crystal; symmetry; case; theory; remark; result; experiment
Ga2AsSb; R3m; in the unit cell of Al2AsSb; LDA; doubtful; D(E) averaged from about 0.2 eV below to about 0.2 eV above E_F 0.028 states/eV per atom; -
Zr3GeO8; C2/m; in the unit cell of Sn3GeO8; PBE0@PBE; -; calculated smallest valence-to-conduction band gap at the same k-point 5.020 eV; -
YTaO4 (yttrium orthotantalate); P-4m2; -; MACE-MPA-0+D3(BJ) (machine-learned potential); -; V/N 11.4 Å³ per atom; YTaO4 (P2/c): volume 12.21 Å³/atom (diffraction)
anatase titanium(IV) oxide; I41/amd; -0.5% strain applied along the [110] axis; PBE; -; ε_s 57.2; unstrained TiO2 (anatase, I41/amd): static permittivity 31
barium hafnium sulfide Ba2HfS4; I4/mmm; -; r2SCAN; -; calculated energy band gap 1.02 eV; -
Li2MnCoP2; P-4m2; -; PET-OMat-S (machine-learned potential); without LO-TO splitting; top zone-centre optical mode 401 1/cm; -
lithium cadmium hydride LiCdH2; P4/mmm; at 10 GPa; r2SCAN; -; D(E) averaged from about 0.2 eV below to about 0.2 eV above E_F 0.143 states/eV per atom; -
lithium silver gallium oxide LiAgGa2O4; P3m1; +2.4% strain applied along the [0001] axis; PBEsol; -; "unit cell dimension a 3.109 Å; length of lattice vector c 23.20 Å; volumetric mass density 5.442 g/cm^3; average nearest-neighbour interatomic distance 1.889 Å; shortest Li nearest-neighbour distance 1.907 Å; longest Li bond length in the first coordination shell 2.138 Å"; -
double perovskite ScKRb2F6; Fm-3m; -; optB88-vdW; -; effective mass of electrons 0.52 m_0; -
TiTaWVC2; Pm; +2.25% uniaxial strain along [100]; rSCAN; -; D(E) averaged from about 0.4 eV below to about 0.4 eV above E_F 0.428 states/eV per atom; -
As4S3Te3; C2/m; -; optB88-vdW; -; V/N 26.1 Å³ per atom; -
hafnium titanium platinum selenide HfTiPtSe6; P3m1; (0001) biaxial strain, ε = +4.5%; r2SCAN+rVV10; -; calculated energy band gap 0.00 eV; -